## Sc4BSb2 (I4/mmm)
revTPSS results
average volume per atom: 21.6 Å³ per atom

## Sn5Ge4Si (Cm)
DFT-r2SCAN results
average volume per atom: 28.4 Å³ per atom

## PbCdSe2 (Pmmn)
rev-vdW-DF2 results
average volume per atom: 29.3 Å³ per atom

## Cd3Zn5S6Te2 (P3m1)
r2SCAN+rVV10+SOC results
average volume per atom: 23.6 Å³ per atom

## UFe2P2 (P4/nmm)
DFT-PBEsol results
average volume per atom: 13.1 Å³ per atom

## chalcopyrite zinc germanium phosphide
PET-OMat-S (machine-learned potential) results
average volume per atom: 20.5 Å³ per atom
experiment: volume = 20.05 Å³/atom (diffraction)

## Ga4BN4As (R3m)
rev-vdW-DF2 results
average volume per atom: 12.7 Å³ per atom

## Mn2FeSn3 (Cmmm)
PET-OMat-S (machine-learned potential) results
average volume per atom: 18.6 Å³ per atom

## bismuth niobate (Cmc2_1), ε_biax = -1.5% in the (001) plane
MACE-MPA-0 (machine-learned potential) results
average volume per atom: 14.3 Å³ per atom
experiment: unstrained BiNbO4 (P-1): volume = 13.55 Å³/atom (diffraction)

## nickel dioxide (I4_1/amd)
rVV10 results
average volume per atom: 10.4 Å³ per atom

## dibarium trisilicate (P2_1), ε_biax = +0.75% in the (001) plane
DFT-r2SCAN results
average volume per atom: 15.9 Å³ per atom
experiment: unstrained Ba2Si3O8 (P21): volume = 15.67 Å³/atom (diffraction)

## BaAs2O6 (C2/c), +0.75% uniaxial strain along [001]
SevenNet-0+D3(BJ) (machine-learned potential) results
average volume per atom: 14.4 Å³ per atom